DFT results

formula; symmetry; case; theory; remark; highest optical phonon frequency at Γ [cm^-1]; observed
CoTi2Al; R3m; -; EAM (force field); "doubtful: it relaxed to a cell whose proportions differ from the given one's by over 8%; without LO-TO splitting"; 301; -
SrCaSbI; Pmmm; -; PET-OMAD-S (machine-learned potential); without LO-TO splitting; 164; -
ScGaAl2N4; P-42m; -; DFT (PBE); without LO-TO splitting; 688; -
NaCuAlS3; Imm2; -; MACE-MPA-0 (machine-learned potential); without LO-TO splitting; 409; -
FeCo2Ni; P4/mmm; -; PET-OMat-S (machine-learned potential); without LO-TO splitting; 275; -
wurtzite HgS; P63mc; -2.4% [11-20] uniaxial strain; DFT (PBE); without LO-TO splitting; 268; unstrained HgS (cinnabar, P3121): highest zone-centre phonon = 347.6 cm⁻¹ (powder, Raman spectroscopy)
Na6S5O; P3; -; DFT (PBEsol); without LO-TO splitting; 663; -
SnSi2Ge3; Imm2; under uniaxial strain of -3% in the [010] direction, other dimensions fixed; DFT-LDA; without LO-TO splitting; 422; -